Calculated properties

PBEsol run on In2CuPtTi2 (P-6m2) finished: resistivity ρ at 300 K = 41 μΩ-cm
PBEsol run on PtY3Mg3Si2 (P-62m) finished: resistivity ρ at 300 K = 45 μΩ-cm
PBEsol run on PdAu (I4_1/amd), on the lattice of PtPd finished: resistivity ρ at 300 K = 4 μΩ-cm [observed: unstrained PdAu (alloy, Fm-3m): resistivity 23.53 μΩ cm (293 K, recommended value from a critical evaluation of measurements)]
PBEsol run on Al2ZnZr (P4/mmm) finished: resistivity ρ at 300 K = 6 μΩ-cm
PBEsol run on ordered CaGa1.5Al0.5 (Cm) finished: resistivity ρ at 300 K = 30 μΩ-cm
r2SCAN run on Sc2GeTe (R-3m) (remark: doubtful) finished: resistivity ρ at 300 K = 26 μΩ-cm
r2SCAN run on Ti2Nb2TaN5 (P3m1), on the lattice of TaNb2V2N5 finished: resistivity ρ at 300 K = 49 μΩ-cm
PBEsol run on InV4SiC2 (P-6m2), on the lattice of V4InGaC2 finished: resistivity ρ at 300 K = 29 μΩ-cm
PBEsol run on MgRh2In (Fm-3m) finished: resistivity ρ at 300 K = 4 μΩ-cm
PBEsol run on Pd2PtAg (P4/mmm), on the lattice of MgPtPd2 finished: resistivity ρ at 300 K = 6 μΩ-cm
PBEsol run on Nb2VMo (Fm-3m) finished: resistivity ρ at 300 K = 11 μΩ-cm
r2SCAN run on Ga3PdIr2 (P4/mmm) finished: resistivity ρ at 300 K = 16 μΩ-cm